Computed values

Within MACE-MPA-0 (machine-learned potential), Ge3CO8 (C2) is found to have a V/N of 13.3 Å³ per atom.
Within RPBE, AgAu2Ga (F-43m) is found to have an electronic density of states near the Fermi level (within about 0.2 eV) of 0.315 states/eV per atom and an average Fermi velocity of 9.936 10⁵ m/s.
Within DFT (PBEsol), ZnSiO3 (R32) ((0001) biaxial strain, ε∥ = +2%, ε⊥ = 0) is found to have an energy difference ΔE with respect to the unstrained lattice of 11.73 meV atom⁻¹ and a mean in-plane stress σ∥ (positive = tensile) of 10.62 GPa.
Within CHGNet 0.3.0 (machine-learned potential), LaPd5 (P6/mmm) is found to have a V/N of 19.0 Å³ per atom. Experimentally, it has a volume of 17.97 Å³/atom (diffraction).
Pb2SSe (R-3m) was studied in DFT (PBE), where its V/N equals 28.4 Å³ per atom.
Within HSE06@PBE, In4Ga2P3As3 (Cm) (-1.5% uniaxial strain along [001]) is found to have a calculated minimum direct band gap of 0.986 eV.
MoSSe (P-3m1) was studied in r²SCAN+rVV10 (remark: doubtful: it includes the strain energy of another functional's geometry), where its formation energy from the elements equals -0.89 eV atom⁻¹.
Within DFT (PBEsol), GaAlO3 (Cm) (uniaxial [001] strain of +3%, laterally clamped) is found to have a me* of 0.30 m₀.
RuGeO4 (Cmmm) was studied in DFT (PBEsol) (remark: doubtful: it includes the strain energy of another functional's geometry), where its formation energy from the elements equals -1.36 eV atom⁻¹.
Within DFT (PBE), Mg2Zn2S3Te (P3m1) is found to have a D_calc of 3.497 g/cc, an average nearest-neighbour interatomic distance of 2.454 Å, a lattice parameter along the a axis of 4.056 Å, a lattice constant c of 13.44 Å and a ⟨dNN⟩ (Mg site, 4-fold coordination) of 2.548 Å.
Within DFT (PBEsol), LuSc2F9 (Cmmm) is found to have a bulk modulus B0 of 92 GPa.
Within DFT (PBE), CuAu-I GaAlAs2 (remark: doubtful) is found to have a mean high-frequency relative permittivity of 12.11 and a long-wavelength refractive index n∞ averaged over polarisation directions of 3.479.
Within DFT (PBE), Cu3Au-type Pt3Sn is found to have an electronic density of states near the Fermi level (within about 0.2 eV) of 0.298 states/eV per atom and an average Fermi velocity of 2.996 10⁵ m/s.
Sb2Te2S (R3m) was studied in PBE+D3(BJ), where its reciprocal of the direction-averaged inverse hole effective mass equals 0.179 m₀, its shear modulus (VRH average) equals 25.41 GPa, its E_VRH equals 63.32 GPa, its elastic stiffness coefficient c11 equals 85.66 GPa and its elastic stiffness coefficient c12 equals 26.32 GPa.
Within rev-vdW-DF2, CaCu5-type LaCu5 (P6/mmm) (remark: doubtful: it includes the strain energy of another functional's geometry) is found to have a formation energy from the elements of -0.15 eV atom⁻¹. As measured, it has a formation enthalpy of -75.7 kJ/mol (298 K).
Within DFT (PBEsol), GaAlP2 (Pmc21) (+1.2% uniaxial strain along [001]) is found to have a lattice parameter along the a axis of 3.841 Å, a lattice parameter b of 6.645 Å, a lattice constant c of 6.408 Å, a D_calc of 3.221 g/cc, an average nearest-neighbour interatomic distance of 2.361 Å and a shortest P–neighbor distance in the first coordination shell of 2.358 Å.
Within HSE06@PBE, MgGeO2 (P4mm) (pressurized to 6 GPa) (remark: doubtful: the step to a band edge, which was taken from another method's bands, may not hold here) is found to have a calculated bandgap of 2.01 eV.
Within MS2, LiNiOS (R3m) (pressurized to 16 GPa) is found to have a calculated bandgap of 0.00 eV.
Ba4CaO5 (I4/mmm) was studied in SevenNet-0+D3(BJ) (machine-learned potential), where its V/N equals 20.1 Å³ per atom.
Within DFT (PBEsol), InGaAl4N6 (P3m1) ((11-20) biaxial strain, ε∥ = +2.4%, ε⊥ = 0) is found to have a reciprocal of the direction-averaged inverse hole effective mass of 0.701 m₀, an energy difference ΔE with respect to the unstrained lattice of 17.13 meV atom⁻¹ and a mean in-plane stress σ∥ (positive = tensile) of 9.755 GPa.
Within SevenNet-l3i5+D3(BJ) (machine-learned potential), LaCu2AlO4 (C2/m) (at 2.5 GPa) is found to have a V/N of 13.3 Å³ per atom.
Within r²SCAN+rVV10, coccinite (HgI2) ((001) biaxial strain, ε = +1.2%) is found to have a calculated bandgap of 1.33 eV. Experiment gives unstrained HgI2 (P42/nmc) a band gap of 2.13 eV (300 K).
Within SevenNet-l3i5+D3(BJ) (machine-learned potential), AgCuI2 (P3m1) (remark: without LO-TO splitting) is found to have a top zone-centre optical mode of 147 1/cm.
Within DFT (PBE), Cs4BiTaCl12 (R-3m) ((0001) biaxial strain, ε = +1%) (remark: doubtful) is found to have a lattice constant c of 38.27 Å.